rVV10 gives rhombohedral Ag$_2$HfI$_6$ [R-3] a volume per atom of 35 A^3/atom.

PET-MAD-S 1.6 (machine-learned potential) predicts that rhombohedral Mg$_5$Ag [R32] has a volume per atom of 21 A^3/atom.

rVV10+SOC predicts that trigonal SiGe [P3m1] has a volume per atom of 22 A^3/atom.

optB88-vdW gives monoclinic NaHS [P2$_1$/m] a volume per atom of 17 A^3/atom.

rigid-ion Morse (force field) gives BaZrO3 [R-3] a volume per atom of 17 A^3/atom. In experiments on BaZrO3 (Pm-3m), the volume is 14.73 Å³/atom (diffraction).

r2SCAN+rVV10 gives tetragonal Ag$_2$MnSnSe$_4$ [I-42m] a volume per atom of 27 A^3/atom.

r²SCAN predicts that trigonal HfNbZnC [P-3m1] has a volume per atom of 15 A^3/atom.

HSE06 predicts that trigonal Ca$_3$Cd$_2$Cu$_2$As$_4$ [P-3m1] (-2.25% biaxial strain in the (11-20) plane) has a volume per atom of 21 A^3/atom.

SOGGA predicts that rhombohedral RbMg$_4$P$_2$Bi [R-3m] has a volume per atom of 26 A^3/atom.

GGA-PBEsol predicts that cubic Co$_3$Si [Pm-3m] has a volume per atom of 10 A^3/atom.

PET-OMAD-S (machine-learned potential) predicts that orthorhombic In$_3$As$_2$Sb [Cmc2$_1$] has a volume per atom of 30 A^3/atom.

GGA-PBEsol predicts that LiH3N3C3O3Cl [R3m] has a volume per atom of 12 A^3/atom. Experimentally, LiH3N3C3O3Cl (R3m) has a volume of 11.57 Å³/atom (298 K, diffraction).

BEEF-vdW predicts that Li2O [Fm-3m] (+3% uniaxial strain along [001]) has a volume per atom of 8 A^3/atom. As measured, unstrained Li2O (Fm-3m) has a volume of 8.22 Å³/atom (diffraction).

PET-OMat-S (machine-learned potential) gives cristobalite-type AlPO4 [I-4] a volume per atom of 16 A^3/atom. In the lab, AlPO4 (P3121) shows a volume of 12.86 Å³/atom (diffraction).

MACE-MPA-0 (machine-learned potential) predicts that β-CoAl has a volume per atom of 12 A^3/atom.

r2SCAN+D4 gives rhombohedral ZnSe [R3m] a volume per atom of 22 A^3/atom. When ZnSe (F-43m) is measured, the volume is 22.55 Å³/atom (diffraction).

r2SCAN+SOC predicts that orthorhombic TiIr [Cmmm] has a volume per atom of 15 A^3/atom. When TiIr (P4/mmm) is measured, the volume is 15.21 Å³/atom (diffraction).

r2SCAN+D3(BJ)-ATM gives rhombohedral HgHfCl$_6$ [R-3] (+3% uniaxial strain along [0001]) a volume per atom of 25 A^3/atom.

PBEsol+D3(BJ) gives rhombohedral MgCdHg$_3$S$_5$ [R3m] a volume per atom of 24 A^3/atom.

rev-vdW-DF2 gives trigonal FeTaCSe$_2$ [P3m1] a volume per atom of 16 A^3/atom.

vdW-DF-cx gives triclinic NICl [P-1] a volume per atom of 28 A^3/atom.

optPBE-vdW gives orthorhombic ScMnNiRh [Pmmm] a volume per atom of 15 A^3/atom.

mBEEF gives hexagonal V$_2$CIn [P6$_3$/mmc] a volume per atom of 13 A^3/atom.

LDA predicts that trigonal SnPtSSe$_3$ [P3m1] (remark: doubtful: it relaxed to a cell whose proportions differ from the given one's by over 8%) has a volume per atom of 21 A^3/atom.

GFN1-xTB (tight binding) gives tetragonal Al$_5$P$_3$As$_2$ [I-4m2] a volume per atom of 21 A^3/atom.

GGA-PBEsol predicts that rhombohedral LaRhCo$_2$ [R-3m] has a volume per atom of 18 A^3/atom.

GGA-PBEsol gives tetragonal Zr$_4$Ti$_4$Si$_3$Ge [I4mm] a volume per atom of 17 A^3/atom.

MS-B86bl predicts that tetragonal SrCuTeF [P4/nmm] has a volume per atom of 21 A^3/atom.

r²SCAN predicts that LaIrRh [Imma] has a volume per atom of 19 A^3/atom.

r2SCAN+D3(BJ) gives Tl3InP2Bi2 [C2] a volume per atom of 33 A^3/atom.

r²SCAN gives tetragonal Cu$_2$InAuSn$_2$ [P-4m2] a volume per atom of 20 A^3/atom.

MACE-MPA-0 (machine-learned potential) gives tetragonal CaTi$_2$Ir$_2$ [I4/mmm] a volume per atom of 20 A^3/atom.